First-principles data

As measured, GeS0.5Se0.5 (alloy, Pnma) has a band gap of 1.28 eV (optical absorption). According to r2SCAN, orthorhombic ordered GeS$_{0.5}$Se$_{0.5}$ (Pmc2$_1$) has a computed band gap of 1.08 eV.